Computed values

r2SCAN+rVV10 gives Sb(0001) on Y2SiO5(001) (X2 oxyorthosilicate structure) (remark: this method failed a lab check: a work of adhesion's change between two substrates) a W_sep of 0.420 J m-2, a W_ad (capped at 2γ_metal) of 0.418 J m-2 and an equilibrium wetting angle θ_eq of 67.0 degrees. r2SCAN+rVV10 predicts that CuGaSe2(110) (I-42d) on Ge(110) (Fd-3m) has a W_sep of 1.60 J m-2, a d_min (film–substrate) of 2.32 Å and an interface dipole barrier of -0.0122 eV. HSE06 + SOC gives the interface of Al0.625Ga0.375As0.9375Sb0.0625 with Ge on a (110) Ge substrate a valence band discontinuity ΔE_v (positive if higher in Al0.625Ga0.375As0.9375Sb0.0625) of -0.858 eV, a theoretical E_g(Al0.625Ga0.375As0.9375Sb0.0625) of 1.76 eV and a theoretical E_g(Ge) of 0.716 eV. r2SCAN+rVV10 gives Fm-3m Cu(100) on Amm2 BaTiO3(100) (remark: this method failed a lab check: work of separation) a W_sep of 1.39 J m-2. r2SCAN+rVV10 with HSE06 band edges gives Ba5Nb4O15(0001) (P-3m1) on a BaMg2Sb2(0001) (P-3m1) substrate a valence band discontinuity ΔE_v (positive if higher in Ba5Nb4O15) of -3.47 eV and a conduction band discontinuity ΔE_c (positive if higher in Ba5Nb4O15) of -0.538 eV. r2SCAN+rVV10 predicts that MgF2(110) (P42/mnm) on TiPtGe(110) (F-43m) has a W_sep of 0.690 J m-2, a d_min (film–substrate) of 2.05 Å and an interface dipole barrier of 0.187 eV. r²SCAN predicts that ScFe2Si2 (space group Pbcm) has an average volume per atom of 13.2 Å³/atom. Experimentally, ScFe2Si2 (Pbcm) has a volume of 13.44 Å³/atom (diffraction). r2SCAN+rVV10 predicts that TiSi2(010) (Fddd) on Si2N2O(010) (Cmc21) (remark: this method failed a lab check: work of separation) has a W_sep of 2.23 J m-2. r²SCAN predicts that the interface between MgNi and amorphous HfSiO4 (remark: a learned potential made the glass; this method failed a lab check: effective work function on HfO₂) has a gate electrode EWF of 3.76 eV. r2SCAN+rVV10 gives AlB2(10-12) (P6/mmm) on AgGaTe2(110) (I-42d) (remark: this method failed a lab check: work of separation) a W_sep of 1.10 J m-2. an estimate of the branch point (r2SCAN) predicts that Be2Ge2AsP3 (space group C2) has a charge neutrality level above the VBM of 0.11 eV. r2SCAN+rVV10 predicts that Fm-3m Rh2P(100) on Fm-3m Cu(100), fit 3 has a W_sep of 4.09 J m-2, a d_min (film–substrate) of 2.53 Å and a contact potential difference Φ(Rh2P) − Φ(Cu) of 0.0205 eV.